Calculated properties

CsNaLa2O4 in P-6m2 was studied in DFT (r2SCAN) (remark: doubtful), where its hole eff. mass (directional harmonic avg.) equals 1.698 mₑ. CdZnIn4O8 in R3m was studied in DFT (r2SCAN), where its electron effective mass equals 0.19 mₑ. Ba2Au2Zn in Immm was studied in DFT (PBEsol), where its intrinsic resistivity at 300 K equals 42.4 μΩ cm. Within DFT (r2SCAN), Ga5N3As2 in R3m is found to have a volume of 15.5 Å3/atom. LuTiGe4 in Amm2 was studied in DFT (PBEsol) (remark: doubtful: it relaxed to a cell whose proportions differ from the given one's by over 8%), where its Debye temperature (elastic) equals 369.0 K. Within DFT (r2SCAN), SrCaSn2Te2S2 in P2/m is found to have a volume of 30.2 Å3/atom. Ba2SrInO in P4/mmm was studied in MACE-MPA-0 (machine-learned potential), where its GH equals 21.17 GPa, its Young's modulus E in the Hill approximation equals 52.64 GPa, its second-order elastic constant C11 equals 54.20 GPa, its second-order elastic constant C12 equals 17.78 GPa, its second-order elastic constant C13 equals 25.99 GPa and its second-order elastic constant C33 equals 62.63 GPa. Within PET-OMat-S (machine-learned potential), Be2ZnSe3 in Cc is found to have a volume of 19.3 Å3/atom. Within hybrid DFT (HSE06), BaScAuTe3 in Cmcm is found to have a calculated minimum vertical band gap of 1.153 eV. MgTe (magnesium telluride) in R3m was studied in PET-OMAD-S (machine-learned potential) (remark: without LO-TO splitting), where its highest-frequency Γ mode without LO–TO splitting equals 264 cm-1. Zr2CoNi in P21/m was studied in WC, where its D(E) averaged from about 0.2 eV below to about 0.2 eV above EF equals 0.851 states/eV per atom. TiGeSi in C2/m (at the lattice parameters of MoGeSi) was studied in DFT (PBEsol), where its D(E) averaged from about 0.2 eV below to about 0.2 eV above EF equals 0.836 states/eV per atom and its orientation-averaged ρλ product equals 7.839 10⁻¹⁶ Ω m². NiAs-type AuSn (ε_[11-20] = -0.5%, uniaxial) was studied in LAK, where its D(E) averaged from about 0.2 eV below to about 0.2 eV above EF equals 0.306 states/eV per atom and its Fermi-surface average of vF equals 11.84 10⁵ m/s. Within DFT (PBEsol), SrMoF6 in C2/m (+1.5% biaxial strain in the (100) plane) is found to have a first-shell F bond distance (max.) of 1.976 Å and a perpendicular strain ε⊥ along the (100) normal of -2.309 %. zincblende strontium oxide was studied in DFT (PBEsol) (remark: without LO-TO splitting), where its highest-frequency Γ mode without LO–TO splitting equals 329 cm-1. When SrO (Fm-3m) is measured, the highest zone-centre phonon is 224.2 cm⁻¹ (TO mode). Within DFT (PBEsol), NbCoSi in P-62m (remark: without LO-TO splitting) is found to have a highest-frequency Γ mode without LO–TO splitting of 447 cm-1.